At the r²SCAN level, chalcopyrite InAgTe2 (ε_[110] = +1.5%, uniaxial) shows a volume of 34.2 Å³/atom. In the lab, unstrained InAgTe2 (I-42d) shows a volume of 33.02 Å³/atom (diffraction).

At the LDA level, Ba4Ca2HfO8 (I4/mmm) shows a volume of 18.2 Å³/atom.

According to AM05, BaSi2 (P6/mmm) (ε_[11-20] = +0.5%, uniaxial) has a volume of 24.3 Å³/atom. When unstrained BaSi2 (P6/mmm) is measured, the volume is 26.87 Å³/atom (diffraction).

According to LAK, Ga3AlN3Sb (P3m1) has a volume of 16.4 Å³/atom.

At the TM level, Ir2TaZr5 (P-4m2) shows a volume of 19.0 Å³/atom.

According to LDA, Zn2Hg2CdS5 (R3m) has a volume of 22.1 Å³/atom.

According to PBEsol, BaGa2Sn3 (P6/mmm) has a volume of 27.4 Å³/atom.

At the r²SCAN+SOC level, Mo4CaBaO8 (Amm2) shows a volume of 11.9 Å³/atom.

At the HSE06 level, CdZnCo4Zr2Hf2 (C2) shows a volume of 16.1 Å³/atom.

According to HSE06, IrRu5CrTi (Amm2) has a volume of 13.4 Å³/atom.

According to BEEF-vdW, GaBN2 (P-4m2) has a volume of 8.6 Å³/atom.

At the r²SCAN+rVV10 level, AuLuO2 (P6_3/mmc) shows a volume of 15.4 Å³/atom.

According to mBEEF, ZrLaSi (P4/nmm) has a volume of 24.7 Å³/atom.

According to PBE0, AlInCu2Se4 (I-42m) has a volume of 23.3 Å³/atom.

According to HSE06, Cu2GeTe3 (Cm) has a volume of 27.1 Å³/atom.

According to HSE12s, Ti2VSiC4 (P3m1) (ε_[11-20] = -1%, uniaxial) has a volume of 11.7 Å³/atom.

According to r²SCAN, MoNa2OBr5 (I4mm) (remark: not the ground state; doubtful: it relaxed to a cell whose proportions differ from the given one's by over 8%) has a volume of 32.4 Å³/atom.

At the HSE12 level, CrRbS2 (R3m) shows a volume of 21.6 Å³/atom.

At the PBEsol level, NbW4Ta2 (R-3m) shows a volume of 16.4 Å³/atom.

At the HSE06 level, FeB-type HfSi (Pnma) shows a volume of 17.0 Å³/atom. In experiments on it, the volume is 16.97 Å³/atom (diffraction).

At the r²SCAN+rVV10 level, Al2Ni3AgHf2 (P-4m2) shows a volume of 14.6 Å³/atom.

According to optB86b-vdW, AsNO (Cc) has a volume of 15.0 Å³/atom.

At the LDA level, Al2GaN2Sb (I-4m2) shows a volume of 15.5 Å³/atom.

At the r²SCAN+rVV10 level, Al3CoIr2 (P4/mmm) shows a volume of 12.7 Å³/atom.

At the HSE06 level, GaSc (P2_1/m) shows a volume of 20.1 Å³/atom. Experimentally, GaSc (Cmcm) has a volume of 19.98 Å³/atom (diffraction).

At the PBEsol level, Ni2LaCaSi4 (Amm2) (+1% biaxial strain parallel to (100)) shows a volume of 17.2 Å³/atom.

According to rev-vdW-DF2, Ta3S2 (I4/mmm) has a volume of 17.2 Å³/atom. Experiment gives Ta3S2 (Aem2) a volume of 18.05 Å³/atom (diffraction).

According to r²SCAN+SOC, BaCa4Mg (P4/mmm) has a volume of 42.8 Å³/atom.

At the HSE06 level, Al2In3P2As3 (R3m) shows a volume of 25.1 Å³/atom.

According to LDA, Y6AlGaN2 (Fm-3m) has a volume of 20.3 Å³/atom.

At the r²SCAN+D3(BJ) level, CaOCl (C2/m) shows a volume of 19.2 Å³/atom.

At the r²SCAN level, NaCl-type SrO shows a volume of 17.2 Å³/atom. Experimentally, SrO (Fm-3m) has a volume of 17.19 Å³/atom (298 K, diffraction).